First-principles data

When InAuO (Cmme) is calculated with DFT-PBEsol, the average volume per atom is 20 Å^3/atom.
When Cd3SeTe2 (#156) is calculated with DFT-PBEsol, the average volume per atom is 32 Å^3/atom.
We ran DFT-PBE on zinc tin nitride (ZnSnN2) (#166) and found that its average volume per atom is 12 Å^3/atom.
We ran PBE+D3(BJ) on trigonal selenium (+0.8% biaxial strain in the (0001) plane) and found that its average volume per atom is 25 Å^3/atom. When unstrained Se (P3121) is measured, the volume is 26.10 Å³/atom (diffraction).
When LiBaAs (lithium barium arsenide) (#187) (+1.2% biaxial strain in the (0001) plane) is calculated with RPBE, the average volume per atom is 29 Å^3/atom.
We ran DFT-PBE on TiNbN2 (P-6m2) and found that its average volume per atom is 10 Å^3/atom.
We ran DFT-r2SCAN on HfTa2C3 (hafnium tantalum carbide) (#10) and found that its average volume per atom is 12 Å^3/atom.
We ran DFT-PBEsol on zinc germanium nitride (ZnGeN2) (#14) and found that its average volume per atom is 12 Å^3/atom. When ZnGeN2 (Pna21) is measured, the volume is 11.40 Å³/atom (diffraction).
We ran PET-MAD-S 1.6 (machine-learned potential) on ordered CdS0.6Se0.4 (#160) (+1.5% uniaxial strain along [0001]) and found that its average volume per atom is 27 Å^3/atom.
When SnPb3TeSe3 (#8) is calculated with DFT-PBE, the average volume per atom is 31 Å^3/atom.
We ran DFT-PBE on ordered SnS0.5Se0.5 (#166) (-1.5% biaxial strain in the (11-20) plane) and found that its average volume per atom is 26 Å^3/atom.
When ZrSiSe4 (P-4m2) (at 2 GPa) is calculated with PET-OMat-S (machine-learned potential), the average volume per atom is 23 Å^3/atom.
We ran DFT-PBEsol on ordered Hf0.25Ti0.75O2 (#115) and found that its average volume per atom is 10 Å^3/atom.
We ran PET-OMAD-S (machine-learned potential) on SrHfSb2Te2 (#99) and found that its average volume per atom is 27 Å^3/atom.
When Pt3NiGe2Si2 (Pm) (-4.5% biaxial strain in the (001) plane) is calculated with DFT-PBE, the average volume per atom is 15 Å^3/atom.
We ran r²SCAN+D4 on ordered CdSe0.5Te0.5 (#160) (-3% biaxial strain in the (0001) plane) and found that its average volume per atom is 31 Å^3/atom.
We ran GFN1-xTB (tight binding) on PtCoNi2Si4 (platinum cobalt nickel silicide) (#6) (-0.8% uniaxial strain along [010]) (remark: doubtful: it relaxed to a cell whose proportions differ from the given one's by over 8%) and found that its average volume per atom is 14 Å^3/atom.
We ran DFT-PBE on the Mn-Fe-Pt-Ni compound MnFePtNi9 (#99) (+1% biaxial strain in the (110) plane) and found that its average volume per atom is 12 Å^3/atom.
When Mo2Re2S5Se3 (Pm) is calculated with PBE+D3(BJ), the average volume per atom is 18 Å^3/atom.
When KO3Br (#160) (+1.6% uniaxial strain along [1-100]) is calculated with PET-OMat-S (machine-learned potential), the average volume per atom is 19 Å^3/atom. In experiments on unstrained KO3Br (R3m), the volume is 16.95 Å³/atom (diffraction).
When NiPt (Pm-3m) is calculated with rSCAN, the average volume per atom is 13 Å^3/atom.
When t-platinum dibismuthide (+1.2% biaxial strain in the (0001) plane) is calculated with PET-MAD-S 1.6 (machine-learned potential), the average volume per atom is 27 Å^3/atom. Experimentally, unstrained PtBi2 (Pa-3) has a volume of 25.08 Å³/atom (diffraction).
When ScTaPb2Ge2 (C2) (+4.5% biaxial strain in the (100) plane) is calculated with DFT-PBE, the average volume per atom is 22 Å^3/atom.
When ordered Si0.5Ge0.25Sn0.25 (#156) (+1.5% uniaxial strain along [11-20]) is calculated with PET-OMAD-S (machine-learned potential), the average volume per atom is 24 Å^3/atom.
We ran DFT (LDA) on ordered Mg0.5Zn0.5O (#156) (+1% biaxial strain in the (0001) plane) and found that its average volume per atom is 12 Å^3/atom.
We ran DFT-PBE on the Co-Al compound CoAl2 (#164) (spins ferromagnetic) and found that its average volume per atom is 14 Å^3/atom.
When B2 CoFe (Pm-3m) is calculated with DFT-PBEsol, the average volume per atom is 11 Å^3/atom. When CoFe (Pm-3m) is measured, the volume is 11.66 Å³/atom (diffraction).
When potassium tetrafluoroindate (KInF4) (#119) is calculated with DFT-PBEsol, the average volume per atom is 17 Å^3/atom.
We ran CHGNet 0.3.0 (machine-learned potential) on RbHgF3 (rubidium mercury fluoride) (#221) and found that its average volume per atom is 20 Å^3/atom. When it is measured, the volume is 17.86 Å³/atom (diffraction).
We ran DFT-r2SCAN on HfVN2 (hafnium vanadium nitride) (#174) and found that its average volume per atom is 11 Å^3/atom.
When HfZrS3Se (P3m1) (+3.6% biaxial strain in the (0001) plane) is calculated with PBE+D3(BJ), the average volume per atom is 24 Å^3/atom.
We ran DFT-r2SCAN on LiF (Fm-3m) (at 5 GPa) and found that its average volume per atom is 7 Å^3/atom. In experiments on LiF (Fm-3m) at ambient pressure, the volume is 8.17 Å³/atom (diffraction).